Computed values

PBEsol run on monoclinic Y₆P₃As₂Bi (C2/m, no. 12) finished: ΔEf = -1.49 eV atom⁻¹
r²SCAN run on rhombohedral In₃Ga₄P₄As₃ (R3m, no. 160) finished: cell length a = 4.054 Å, lattice parameter c = 69.82 Å, mass density = 4.872 g/cm3, average nearest-neighbor distance = 2.445 Å
SG4 run on tetragonal SrAuNiBiSb (P4/nmm, no. 129) (remark: doubtful) finished: real part of the complex refractive index at 589 nm = 2.652
PET-OMat-S (machine-learned potential) run on trigonal IrAg₂CuAl₄ (P3m1, no. 156), +0.5% (0001) biaxial strain finished: energy relative to the unstrained structure = 0.567 meV/atom, average in-plane stress (tensile positive) = 1.123 GPa
LAK run on cubic Li₃AsO₄ (P4̄3n, no. 218), -1.5% (001) biaxial strain finished: median energy of optical excitations = 11.49 eV
MACE-MPA-0 (machine-learned potential) run on rhombohedral Al₆C₃N₂ (R3̄m, no. 166), 6 GPa finished: V/N = 11.2 A^3/atom; vs measured: Al6C3N2 (R-3m) at ambient pressure: volume 11.08 Å³/atom (diffraction)
r²SCAN run on tetragonal Ru₂NiPdSi₂ (P4/mmm, no. 123) finished: K0 = 218 GPa
PBEsol run on orthorhombic CoNi₅ (Cmmm, no. 65), constrained to the CoPd₅ lattice finished: net spin moment = 0.90 Bohr magnetons per atom